First-principles data

formula, symmetry, case, theory, result, measured
TlScSe4, P4/nbm, -, r2SCAN+rVV10, shortest Se–Se distance 2.40 angstrom; distance between the nearest scandium and selenium atoms 2.84 angstrom; distance between the nearest thallium and selenium atoms 3.38 angstrom, -
HgCrPuO6, C2/c, -, r2SCAN+U, magnitude of the Cr spin magnetic moment with spin-orbit coupling 2.27 μ_B; magnitude of the Pu spin magnetic moment with spin-orbit coupling 1.36 μ_B; spin contribution to the total magnetic moment with SOC 3.93 μB per formula unit, -
K2ScHCl6, C2/m, -, r2SCAN + spin-orbit coupling, VB spin splitting 0.00 meV; valence-band spin-splitting coefficient α 0.00 eV Å; spin splitting ΔCB 0.00 meV; linear spin-splitting coefficient of the conduction band 0.00 eV Å, -
Ca2AlRhO6, P21/c, -, r2SCAN, principal EFG component Vzz at the Ca site -2.11 ×10²¹ V/m²; asymmetry parameter of the electric field gradient at Ca 0.71; absolute value of eQV_zz/h at the calcium nucleus 2.08 MHz; highest NQR transition frequency for Ca 0.422 MHz; principal EFG component Vzz at the Al site -0.18 ×10²¹ V/m²; asymmetry parameter of the electric field gradient at Al 0.32, -
Rh2IrSe6, C2/m, 193Ir Mössbauer spectrum, r2SCAN, Ir isomer shift δ (vs. Ir metal) -0.66 mm/s, -
LaMoO4, Cmcm, -, r2SCAN+U, "hole effective mass along the a axis 1.7 mₑ; m*h,∥c 4.2 mₑ; b-axis hole effective mass 13 mₑ", -
UGeS, P4/nmm, -, r2SCAN, average volume per atom 21.1 Å³/atom, volume 20.11 Å³/atom (diffraction)
Y2GeO4(CO3), P-1, -, r2SCAN, electron effective mass m* 0.68 mₑ, -